First-principles data

At the MACE-MPA-0 (machine-learned potential) level, orthorhombic NbCo$_{5}$ (#65) shows a volume of 11.9 Å^3/atom.

According to MACE-MPA-0 (machine-learned potential), TiCrNiAl (F-43m) (+2.4% uniaxial strain along [001]) has a volume of 13.5 Å^3/atom.

Experiment gives GaAs0.6P0.4 (alloy, F-43m) a band gap of 1.91 eV (300 K). At the HSE06 level, tetragonal Ga$_{5}$P$_{2}$As$_{3}$ (#119) shows a theoretical VBM–CBM gap of 1.91 eV.

According to rVV10+SOC, orthorhombic Ga$_{3}$AlP$_{2}$Sb$_{2}$ (#35) has a bulk modulus K of 56 GPa.